## Hg4CdSe5 (I-4m2)
r2SCAN+rVV10 results
volume: 28.9 Å³/atom

## Cl1 H2 La1 Se2 (P21/m, monoclinic)
r2SCAN results
volume: 21.6 Å³/atom

## Ta1 V14 W1 (Cmmm, orthorhombic)
r2SCAN results
volume: 13.9 Å³/atom

## Cs2PuB2O7 (C2/c)
r2SCAN results
volume: 17.4 Å³/atom

## Sr2MnRh3Ge4 (P-4m2)
r2SCAN results
volume: 19.1 Å³/atom

## Ca2 Pt2 Y1 (P4/mbm, tetragonal)
r2SCAN results
volume: 24.3 Å³/atom

## F6 Mg1 Ni1 Pd1 (P42nm, tetragonal)
r2SCAN+U results
volume: 12.0 Å³/atom

## Ga1 Hf1 Ti1 Zn1 (I-4m2, tetragonal)
r2SCAN results
volume: 16.7 Å³/atom

## Ca1 Cl6 K1 U1 (P-31c, trigonal)
r2SCAN+U results
volume: 33.0 Å³/atom

## Na2BSO4F3 (P-1)
r2SCAN results
volume: 11.8 Å³/atom

## Br6 Rb2 W1 (C2/m, monoclinic)
r2SCAN+U+rVV10 results
volume: 31.9 Å³/atom
expt.: Br6 Rb2 W1 (Fm-3m): volume = 32.06 Å³/atom (diffraction)

## Fr1 Na2 Se4 Ta1 (I-42m, tetragonal)
r2SCAN+rVV10 results
volume: 33.1 Å³/atom